Calculated properties

Compound, Symmetry, Case, Method, Remark, Result, measured
Zn2InAl3O8, R-3m, "neutral oxygen monovacancy (next to 3 Al and 1 Zn), 28 atoms per supercell", r²SCAN+D4, -, calculated widest gap near the Fermi level 1.791 eV; calculated gap between filled and empty levels 1.791 eV, -
Mg3Sn5O8, Pm, "neutral oxygen monovacancy (site 4 of 8), 32 atoms per supercell", r²SCAN-L, -, calculated widest gap near the Fermi level 0.613 eV; calculated gap between filled and empty levels 0.613 eV, -
double perovskite Bi2MnNiO6, P21/c, "antimony dopant on a bismuth site, 1 in every 8 substituted", HSE06, -, calculated widest gap near the Fermi level 1.982 eV; calculated gap between filled and empty levels 1.982 eV; net spin moment of the cell 20 μB; largest spin moment on one atom 2.816 μB, -
MgTa2O6 (magnesium ditantalate), P42/mnm, "scandium dopant on a tantalum site, 1 in every 8 substituted", HSE06, "doubtful: the moment doesn't fit the electron count, so bands are partly filled on this k-mesh", calculated widest gap near the Fermi level 3.831 eV; calculated gap between filled and empty levels 0.000 eV; net spin moment of the cell 1.749 μB; largest spin moment on one atom 0.441 μB, "MgTa2O6 (P42/mnm): optical gap = 4.28 eV (at an unstated temperature, from the absorption edge in transmission, on a single crystal)"
Ga3AlSb4, Pm, -, r²SCAN, -, calculated widest gap near the Fermi level 0.457 eV; calculated gap between filled and empty levels 0.457 eV, -
MgGa2Se2Te2, P1, "copper dopant on a magnesium site, 1 in every 5 substituted", HSE06, -, calculated widest gap near the Fermi level 2.093 eV; calculated gap between filled and empty levels 0.000 eV, -
B-ditantalum pentoxide, -, "silver dopant on a tantalum site, 1 in every 8 substituted", r²SCAN, -, calculated widest gap near the Fermi level 2.528 eV; calculated gap between filled and empty levels 0.663 eV, undoped Ta2O5 (phase not stated): band gap = 4.2 eV (300 K)
In4GaAl2As7, Cm, "antimony dopant on an arsenic site (site 3 of 7), 1 in every 21 substituted", GGA-PBEsol, -, calculated widest gap near the Fermi level 0.239 eV; calculated gap between filled and empty levels 0.239 eV, -
BaCaZnSe3, Cmcm, "neutral calcium monovacancy, 36 atoms per supercell", r²SCANh, -, calculated widest gap near the Fermi level 2.362 eV; net spin moment of the cell 2 μB; largest spin moment on one atom 0.215 μB, -
SnPtS4, P-3m1, -, rev-vdW-DF2, -, calculated widest gap near the Fermi level 0.227 eV; calculated gap between filled and empty levels 0.227 eV, -
Sr2LaInTe4, P2/m, "neutral indium on the tellurium site (next to 2 In, 1 La and 3 Sr), 32 atoms per supercell", HSE06, doubtful, calculated widest gap near the Fermi level 0.394 eV, -
Al5As3Se3, Pm, "neutral selenium monovacancy (2-fold site), 33 atoms per supercell", HSE06, -, calculated widest gap near the Fermi level 1.950 eV; calculated gap between filled and empty levels 1.950 eV, -
NaAuPbSe2, P-1, "neutral interstitial selenium, 30 atoms per supercell", HSE06, -, calculated widest gap near the Fermi level 1.600 eV; calculated gap between filled and empty levels 1.600 eV, -
Na2YTlBr6, R3, -, HSE06, -, calculated widest gap near the Fermi level 4.938 eV; calculated gap between filled and empty levels 4.938 eV, -
Y2CS, R-3m, -, HSE06, -, calculated widest gap near the Fermi level 0.425 eV; calculated gap between filled and empty levels 0.425 eV, -
rutile TiO2, P42/mnm, "Rh substituting for Ti, 1 in 16", r²SCAN, -, calculated widest gap near the Fermi level 1.091 eV; calculated gap between filled and empty levels 0.197 eV, "undoped TiO2 (rutile, P42/mnm): band gap = 3.0 eV (direct)"